First-principles data

We ran SCAN on Sn4HgNi [P4/mmm] (at 6 GPa) and found that its N(E) within ~0.2 eV of E_F is 0.511 states/eV per atom. When a freestanding sheet of ordered Sn0.5Ge0.5Bi2Te4 (+2% uniaxial strain in its plane, at right angles to a shortest lattice vector) is calculated with optB86b-vdW (remark: doubtful), the electron affinity is 5.13 eV. When SnPbPF [Amm2] is calculated with rev-vdW-DF2, the length of lattice vector a is 3.813 angstrom, the cell parameter along the b axis is 3.783 angstrom, the unit-cell edge length c is 12.88 angstrom, the mass per unit volume is 6.716 g/cm^3 and the mean nearest-neighbour distance is 2.636 angstrom. We ran PW91 on Ga3AlP4 [Amm2] (+1% biaxial strain in the (001) plane) (remark: doubtful) and found that its effective mass of electrons is 0.21 m_e. When a sheet of TiSSe (on the lattice of ZrSSe) is calculated with DFT-HSE06 (remark: doubtful), the electron affinity is 5.22 eV. We ran SevenNet-l3i5 (machine-learned potential) on Ga4Al2P3As3 [P3m1] and found that its K_0 is 67 GPa. When Zr2NbGe6 [C222] is calculated with PET-OMat-S (machine-learned potential) (remark: without LO-TO splitting), the highest-frequency Γ mode without LO–TO splitting is 245 1/cm. We ran DFT (LDA) on InGaSe2 [I4/mcm] (+1.6% uniaxial strain along [100]) and found that its unit-cell edge length c is 6.193 angstrom, its mass per unit volume is 6.001 g/cm^3, its mean nearest-neighbour distance is 2.588 angstrom, its shortest center-to-vertex distance in the In coordination polyhedron is 3.097 angstrom and its longest In–neighbour distance in the first coordination sphere is 3.315 angstrom. Measurements on unstrained InGaSe2 (I4/mcm) find a = 8.051, c = 6.317 Å (X-ray diffraction). We ran DFT-PBE on ordered GeS0.5Te0.5 [Pm] and found that its V/N is 26.0 Å^3/atom. When SnO [Pmn21] is calculated with PBE+D3(BJ), the mass per unit volume is 6.032 g/cm^3, the mean nearest-neighbour distance is 2.153 angstrom, the length of lattice vector a is 3.351 angstrom, the cell parameter along the b axis is 5.721 angstrom, the unit-cell edge length c is 3.869 angstrom and the closest interatomic contact involving tin is 2.153 angstrom. Experimentally, SnO (P4/nmm) has a density of 6.3 g/cm³. We ran DFT-PBE on ZrCoAs [F-43m] (remark: doubtful) and found that its effective mass of electrons is 2.34 m_e. When GePbCSn [R3m] is calculated with DFT-PBEsol, the mass per unit volume is 7.710 g/cm^3, the mean nearest-neighbour distance is 2.353 angstrom, the length of lattice vector a is 3.461 angstrom, the unit-cell edge length c is 25.57 angstrom and the Pb-site bond distance averaged over the first neighbor shell is 2.377 angstrom.